hexagonal Zr2PbO3 in P-6m2, pressure: 6 GPa
functional: DFT-PBEsol
average volume per atom: 13 Å³ per atom

Te-I, [11-20] axis strained uniaxially by +1.5%
functional: PBE+rVV10L
average volume per atom: 34 Å³ per atom
measured: unstrained Te (P3121): volume 34.00 Å³/atom (diffraction)

tetragonal Pb2ZrNbO6 in P4/mmm
functional: DFT-PBEsol
average volume per atom: 14 Å³ per atom

rhombohedral NaKTaNbO6 in R3
functional: r²SCAN+rVV10
average volume per atom: 12 Å³ per atom